Calculated properties

We ran r²SCAN+rVV10 on intermetallic NaMgBi (P4/nmm) and found that its formation energy from the elements is -0.52 eV per atom.
We ran r2SCAN meta-GGA on holmium silver selenide (HoAgSe₂) (P2₁2₁2₁) and found that its average volume per atom is 24.6 Å^3/atom.
When lithium barium cadmium sulfide (Li₂Ba₆Cd₂S₉) (P-3m1) is calculated with HSE06 hybrid DFT, the calculated min. direct gap is 2.51 eV.
When Li5CuS3 (I-4m2) is calculated with an optimally tuned hybrid (PBE-based, with a spin-orbit correction), the calculated band gap indirectness (E_dir − E_g) from the optimally tuned hybrid is 0.16 eV.
When strontium palladium oxide (Sr₂PdO₃) (Immm) is calculated with HSE06 hybrid DFT, the average volume per atom is 15.0 Å^3/atom. Experiment gives it a volume of 15.10 Å³/atom (diffraction).
When LiAlSe₂ (lithium aluminum selenide) (Pmc2₁) is calculated with HSE06 hybrid DFT, the calculated band gap E_g is 3.31 eV. In the lab, LiAlSe2 (Pna21) shows a band gap of 3.6 eV (powder, optical band gap).
We ran r2SCAN meta-GGA on magnesium vanadium boride (MgV₂B₆) (R-3m) and found that its theoretical density is 4.34 g/cm3, its decomposition energy ΔE_d (compound minus competing phases) is -22 meV atom⁻¹, its energy of cohesion is 5.95 eV per atom and its density of states at the Fermi level is 0.11 per eV per atom.
When intermetallic LuPdAl (Pnma) is calculated with r2SCAN meta-GGA, the average energy of the filled Pd d states is -4.03 eV.